First-principles data

Crystal	Symmetry	Case	Functional	V/N [Å³ per atom]	measured
MgAuSn2	Cmcm	-	r2SCAN meta-GGA	23	-
C8H10N2O6	P1	-1.2% uniaxial strain along [100]	PET-MAD-S 1.6+D3(BJ) (machine-learned potential)	9	unstrained C8H10N2O6 (P1): volume 9.63 Å³/atom (293 K, diffraction)
Sr2CuPd3P4	P-4m2	-1.5% biaxial strain in the (001) plane	r2SCAN meta-GGA	18	-
AuVF6	R-3	-	MACE-MPA-0 (machine-learned potential)	16	-
Ga6AlAsSb6	R3m	-1% biaxial strain in the (0001) plane	DFT (PBEsol)	27	-
C11H24Cl6Ga2Te2	P-1	at 1 GPa	r²SCAN+D3(BJ)	12	-
Ni5In3	Cmmm	-0.8% biaxial strain in the (010) plane	r2SCAN meta-GGA	14	-
stannite Cu2HgSiTe4	I-42m	at 4 GPa	HSE06 hybrid DFT	26	-
ScBiFe2O6	R3	spins alternating (0001) planes	r2SCAN meta-GGA	12	-
SrPtSn	P2_13	-	r2SCAN meta-GGA	28	SrPtSn (Pnma): volume 23.97 Å³/atom (diffraction)
P	Pa-3	at 6 GPa	rev-vdW-DF2	14	P (Cmce) at ambient pressure: volume 19.03 Å³/atom (293 K, diffraction)
B2PSb	R3m	-	HSE06 hybrid DFT	15	-
Y4Rh3Pt	P4/mmm	-	PET-MAD-S 1.6 (machine-learned potential)	20	-
K2SnHfSe4	P-1	-	r2SCAN meta-GGA	28	-
C2H12In2N2	P2_1/c	-	r²SCAN+D4+SOC	11	-
Cd4HgO5	I4/m	-	AM05	13	-
SbAl4N2As3	I-4m2	-	MS-PBEl	18	-
α-N	Pa-3	-3.6% uniaxial strain along [110]	PET-OMat-S+D3(BJ) (machine-learned potential)	20	-
TaTiW2	Pm-3m	-	EAM (force field)	17	-
CaAuCdGe2	I-4m2	-	r2SCAN meta-GGA	21	-
MgHg3Se3Te	P3m1	+3% biaxial strain in the (11-20) plane	r2SCAN meta-GGA	31	-
Cs2AuBi	Cmcm	-	DFT (PBEsol)	42	-
WMoSeTe3	P3m1	-	rev-vdW-DF2	24	-
HfGe2	Cmcm	+1% uniaxial strain along [001]	r2SCAN meta-GGA	18	unstrained HfGe2 (Cmcm): volume 18.03 Å³/atom (diffraction)